Simulation summary

BaSrGa₃ (Cmcm) | DFT-r2SCAN | electrical resistivity due to phonon scattering at 300 K along the least resistive direction: 79.76 μΩ·cm
Cr(SO₄)F (C2/c) | DFT-HSE06 | formation enthalpy: -1.95 eV/atom
WMo₂O₆ (P3̄1m), carriers: both | DFT-HSE06 (remark: without spin-orbit coupling) | minimum same-k energy spacing between the topmost valence band and the next near the valence band maximum in HSE06: 0.36 eV
Cs₆Cr₇Te₁₀ (Amm2) | DFT-r2SCAN | mass per unit volume: 4.62 g/cm3 | E_hull (compound itself excluded from the hull): 11 meV/atom | cohesive energy Ec: 2.98 eV/atom
MgTiB₄ (Pmmm), (012) surface plane | DFT-r2SCAN | workfunction: 4.47 eV
Mg₁₁SnAs₈ (P3̄m1) | r²SCAN+rVV10 | modulus of elasticity in shear: 28 GPa | Young's modulus E: 73 GPa
AlSF (I-4m2) | DFT-r2SCAN | high-frequency dielectric constant ε∞ (r2SCAN): 3.50
Cu₄Si (P2₁3) | DFT-r2SCAN | bulk modulus B0: 164 GPa
cubic perovskite rubidium nickel trifluoride | r²SCAN+U | mass per unit volume: 4.92 g/cm3 | E_hull (compound itself excluded from the hull): -18 meV/atom; vs observed: RbNiF3 (6H, P63/mmc): density 4.742 g/cm³ (single crystal, X-ray density, X-ray diffraction)
LiBiTe2 (R-3m) | DFT-HSE06 | formation enthalpy: -0.58 eV/atom
La₃AgIn₂Se₈ (Cmc2₁) | DFT-HSE06 | calculated smallest direct band-gap energy Eg,dir: 1.78 eV
wurtzite GaAs (P63mc) | r²SCANh | volume: 22.6 Å³/atom; vs observed: GaAs (F-43m): volume 22.59 Å³/atom (diffraction)
ordered Ge₀.₂₅Si₀.₇₅ (Pna2₁) | DD-r²SCANH with spin-orbit coupling | difference between the lowest direct and fundamental band gaps (E_dir − Eg) in DD-r2SCANH: 0.04 eV
ScTiRu₂ (P4/mmm), (110) surface plane | DFT-PBEsol | specific surface energy: 2.41 J m-2
NiGeO3 (R-3) | r²SCAN+U | modulus of elasticity in shear: 106 GPa | Young's modulus E: 273 GPa
Dy2MgTiO6 (R3m) | DFT-r2SCAN (remark: 4f moments left out) | magnetic moment per atom: 0.00 μB/atom